Simulation summary

1. Sc4PtGa3 (space group Amm2): the RPA on formation and cohesion (on r2SCAN's orbitals) formation energy by the RPA -0.79 eV per atom, cohesive energy by the RPA 4.48 eV per atom
2. Al$_4$Pt$_6$PdY (space group I4/mmm): the RPA on formation and cohesion (on r2SCAN's orbitals) formation energy by the RPA -1.06 eV per atom, cohesive energy by the RPA 5.57 eV per atom
3. Rb2LiSc3S6 (space group R-3m, no. 166): the RPA on formation and cohesion (on r2SCAN's orbitals) formation energy by the RPA -1.99 eV per atom
4. Al$_2$ZnS$_4$ (space group Fd-3m): the RPA on formation and cohesion (on r2SCAN's orbitals) formation energy by the RPA -1.30 eV per atom, cohesive energy by the RPA 3.95 eV per atom
5. CaTi4O9 (space group P4/n): the RPA on formation and cohesion (on r2SCAN's orbitals) (remark: from hcp Ti) formation energy by the RPA -3.17 eV per atom
6. 1T-ZrTe2 (space group P-3m1): the RPA on formation and cohesion (on r2SCAN's orbitals) (remark: from hcp Zr) formation energy by the RPA -1.01 eV per atom [experiment: formation enthalpy = -294.1 kJ/mol (powder, 298.15 K, fluorine combustion calorimetry)]
7. Be$_{13}$C$_5$N$_2$ (space group I-4m2): the RPA on formation and cohesion (on r2SCAN's orbitals) formation energy by the RPA -0.53 eV per atom, cohesive energy by the RPA 4.86 eV per atom
8. Ir$_5$TiSc$_2$B$_2$ (space group P4/mbm): the RPA on formation and cohesion (on r2SCAN's orbitals) (remark: from hcp Ti) formation energy by the RPA -0.92 eV per atom
9. Rh(NO2)3 (space group R-3): the RPA on formation and cohesion (on r2SCAN's orbitals) formation energy by the RPA -0.22 eV per atom, cohesive energy by the RPA 3.69 eV per atom
10. LaPdCu2 (space group Pmma): the RPA on formation and cohesion (on r2SCAN's orbitals) formation energy by the RPA -0.40 eV per atom
11. Mo$_2$TiN$_4$ (space group C2/m): the RPA on formation and cohesion (on r2SCAN's orbitals) (remark: from hcp Ti) formation energy by the RPA -0.61 eV per atom
12. Y2Be2SiO7 (space group P-421m): the RPA on formation and cohesion (on r2SCAN's orbitals) formation energy by the RPA -3.50 eV per atom, cohesive energy by the RPA 6.55 eV per atom